First-principles data

chalcopyrite MgSiN2 (I-42d) by WC => calculated maximum bandgap in the neighbourhood of the Fermi energy 3.385 eV, calculated energy separation between the highest filled and lowest empty states 3.385 eV; vs lab value: MgSiN2 (Pna21): band gap 5.6 eV (X-ray emission and absorption)
tetragonal cadmium mercury sulfide Cd2HgS3 (I-4m2), point defect Va_Hg⁰, +1% biaxial strain in the (001) plane, 30-atom supercell by hybrid DFT (HSE06) => calculated maximum bandgap in the neighbourhood of the Fermi energy 1.635 eV, calculated energy separation between the highest filled and lowest empty states 0.000 eV
Mg3Zn3S5Se (P3m1), Hg substituting for Zn (site 3 of 3), 1 in 9 by DFT-PBEsol => calculated maximum bandgap in the neighbourhood of the Fermi energy 1.381 eV, calculated energy separation between the highest filled and lowest empty states 1.381 eV
tetragonal sodium molybdenum oxide Na2MoO4 (I41/amd) by HSE06@PBE => calculated maximum bandgap in the neighbourhood of the Fermi energy 6.290 eV, calculated energy separation between the highest filled and lowest empty states 6.290 eV; vs lab value: Na2MoO4 (Fd-3m): optical gap 4.57 eV (absorption edge from [F(R)hv]^2 plot, UV-Vis diffuse reflectance)
zinc-blende InSb (F-43m), neutral Sb vacancy, 32-atom cell by RPBE => calculated maximum bandgap in the neighbourhood of the Fermi energy 0.298 eV, calculated energy separation between the highest filled and lowest empty states 0.000 eV; vs lab value: undoped InSb (zincblende, F-43m): band gap 0.18 eV (298 K)
tetragonal ZrGeO4 (P4/nbm) by DFT-PBE => calculated maximum bandgap in the neighbourhood of the Fermi energy 3.603 eV, calculated energy separation between the highest filled and lowest empty states 3.603 eV
chalcopyrite AgAlS2 (I-42d) by PBE0 => calculated maximum bandgap in the neighbourhood of the Fermi energy 3.822 eV, calculated energy separation between the highest filled and lowest empty states 3.822 eV; vs lab value: band gap 3.13 eV (chalcopyrite)
tetragonal BaClBr (P4/nmm) by DFT (LDA) => calculated maximum bandgap in the neighbourhood of the Fermi energy 4.169 eV, calculated energy separation between the highest filled and lowest empty states 4.169 eV
BaMgMnO3 (C2), Ga substituting for Mg, 1 in 6 by DFT-PBE => calculated maximum bandgap in the neighbourhood of the Fermi energy 0.751 eV, calculated energy separation between the highest filled and lowest empty states 0.000 eV
sinoite (Si2N2O), point defect Cl_O, 1 out of 6 by DFT-PBE => calculated maximum bandgap in the neighbourhood of the Fermi energy 3.610 eV, calculated energy separation between the highest filled and lowest empty states 0.485 eV
rhombohedral magnesium cadmium zinc sulfide Mg2CdZnS4 (R3m), point defect Mg_Zn⁰, supercell of 32 atoms by DFT-PBEsol => calculated maximum bandgap in the neighbourhood of the Fermi energy 1.981 eV, calculated energy separation between the highest filled and lowest empty states 1.981 eV
AlSe (P-6m2) by PBE0@PBE => calculated maximum bandgap in the neighbourhood of the Fermi energy 2.550 eV, calculated energy separation between the highest filled and lowest empty states 2.550 eV
monoclinic Si2CO6 (C2), point defect H_i⁰, supercell of 36 atoms by DFT (LDA) => calculated maximum bandgap in the neighbourhood of the Fermi energy 3.382 eV, calculated energy separation between the highest filled and lowest empty states 1.255 eV
rhombohedral Al4C3 (R-3m), point defect Va_Al⁰ (site 1 of 2), supercell of 28 atoms by DFT-PBEsol (remark: doubtful: the moment doesn't fit the electron count, so bands are partly filled on this k-mesh) => calculated maximum bandgap in the neighbourhood of the Fermi energy 0.579 eV, calculated energy separation between the highest filled and lowest empty states 0.000 eV; vs lab value: undoped Al4C3 (R-3m): band gap 3.0 eV (approximate value)
cubic BaSrNiWO6 (F-43m) by DFT (r2SCAN) => calculated maximum bandgap in the neighbourhood of the Fermi energy 2.583 eV, calculated energy separation between the highest filled and lowest empty states 2.583 eV
orthorhombic ordered SnS1.5Se0.5 (Ima2) by PBEsol0 => calculated maximum bandgap in the neighbourhood of the Fermi energy 2.196 eV, calculated energy separation between the highest filled and lowest empty states 2.196 eV
rhombohedral ordered Ge0.375Si0.625 (R3m), point defect Si_Ge⁰ (site 3 of 3), supercell of 32 atoms by HSE06@PBE => calculated maximum bandgap in the neighbourhood of the Fermi energy 1.123 eV, calculated energy separation between the highest filled and lowest empty states 1.123 eV
trigonal ordered In0.25Ga0.75N (P3m1), point defect Al_Ga (site 3 of 3), 1 out of 12 by PBE0@PBE => calculated maximum bandgap in the neighbourhood of the Fermi energy 2.451 eV, calculated energy separation between the highest filled and lowest empty states 2.451 eV; vs lab value: In0.25Ga0.75N (alloy, P63mc): band gap 2.55 eV (film, 105 nm, 295 K, optical transmission)
trigonal hafnium zirconium selenide Hf2ZrSe6 (P-3m1), point defect Hf_Zr⁰, supercell of 36 atoms by HSE06@PBE => calculated maximum bandgap in the neighbourhood of the Fermi energy 0.926 eV, calculated energy separation between the highest filled and lowest empty states 0.926 eV
monoclinic ordered Si2.5Ge0.5N4 (Pm) by DFT-PBE => calculated maximum bandgap in the neighbourhood of the Fermi energy 4.039 eV, calculated energy separation between the highest filled and lowest empty states 4.039 eV
Sb2S3 (Pnma), Ti substituting for Sb (3-fold site), 1 in 16 by PBE+D3(BJ) => calculated maximum bandgap in the neighbourhood of the Fermi energy 0.843 eV, calculated energy separation between the highest filled and lowest empty states 0.000 eV; vs lab value: undoped Sb2S3 (Pnma): band gap 1.78 eV (298 K, direct)
GaAlAs2 (P3m1), Sn substituting for Ga (site 3 of 3), 1 in 9 by DFT-PBEsol (remark: doubtful) => calculated maximum bandgap in the neighbourhood of the Fermi energy 0.516 eV
orthorhombic SnHf2SiO8 (Immm) by DFT-PBEsol => calculated maximum bandgap in the neighbourhood of the Fermi energy 2.049 eV, calculated energy separation between the highest filled and lowest empty states 2.049 eV
Bi2O2Se (I4/mmm) by DFT-PBEsol => calculated maximum bandgap in the neighbourhood of the Fermi energy 0.436 eV, calculated energy separation between the highest filled and lowest empty states 0.436 eV
monoclinic gallium aluminum nitride GaAl5N6 (Cm) by r²SCAN+D3(BJ) => calculated maximum bandgap in the neighbourhood of the Fermi energy 4.151 eV, calculated energy separation between the highest filled and lowest empty states 4.151 eV
BiSb3Se4Te2, point defect Va_Se⁰ (site 3 of 4) in a sheet, supercell of 20 atoms by HSE06@PBE => calculated maximum bandgap in the neighbourhood of the Fermi energy 0.730 eV, calculated energy separation between the highest filled and lowest empty states 0.730 eV
MgCd2Zn3O6 (C2), Sb substituting for Cd, 25% Sb by DFT (r2SCAN) => calculated maximum bandgap in the neighbourhood of the Fermi energy 1.185 eV, calculated energy separation between the highest filled and lowest empty states 0.000 eV
zinc-blende HfC (F-43m) by DFT-PBE => calculated maximum bandgap in the neighbourhood of the Fermi energy 0.288 eV, calculated energy separation between the highest filled and lowest empty states 0.288 eV
CuPt-ordered Ga2PAs (R3m) by HSE06@PBE => calculated maximum bandgap in the neighbourhood of the Fermi energy 1.000 eV, calculated energy separation between the highest filled and lowest empty states 1.000 eV; vs lab value: Ga2PAs (alloy, F-43m): band gap 2.0 eV (300 K)
trigonal GeBi3SbTe7 (P3m1), point defect O_i⁰, supercell of 36 atoms by HSE06@PBE => calculated maximum bandgap in the neighbourhood of the Fermi energy 0.668 eV, calculated energy separation between the highest filled and lowest empty states 0.668 eV
cinnabar-type HgTe, point defect Sb_Te, doped with 8.33% antimony and biaxially strained by +2.25% in the (0001) plane by PBE+D4 => calculated maximum bandgap in the neighbourhood of the Fermi energy 0.279 eV, calculated energy separation between the highest filled and lowest empty states 0.000 eV; vs lab value: undoped HgTe (phase not stated): band gap 0.0 eV (zero-gap material)
monoclinic ordered Sn0.5Ge0.5O2 (P21/c), point defect P_O (next to 2 Ge and 1 Sn), 6.25% P-doped by PW91 (remark: doubtful) => calculated maximum bandgap in the neighbourhood of the Fermi energy 0.410 eV